First-principles data

We ran SCAN on FeNi3AgAl3 in P4mm and found that its calculated energy band gap is 0.00 eV. We ran LDA on AlB3P4 in P-43m (+4.5% uniaxial strain along [111]) and found that its calculated energy band gap is 0.50 eV. We ran HSE06 on AlSi2TaO8 in I-4m2 and found that its calculated energy band gap is 5.46 eV. When CuAgCr2Ti2S8 in Imm2 (+1% axial strain in the [100] direction) is calculated with PBEsol, the calculated energy band gap is 0.00 eV. When CaCo2S4 in Fd-3m is calculated with TASK, the calculated energy band gap is 1.42 eV. We ran LDA on zinc-blende GaP in F-43m and found that its calculated energy band gap is 1.37 eV. In the lab, it shows a band gap of 2.24 eV (sphalerite, 298 K). We ran rev-vdW-DF2 on Ta3Ni2Al4 in C222 and found that its calculated energy band gap is 0.00 eV. When CuAlTe2 in P3m1 (under 2 GPa pressure) is calculated with B3LYP, the calculated energy band gap is 0.18 eV. In the lab, CuAlTe2 (I-42d) at ambient pressure shows a band gap of 2.06 eV.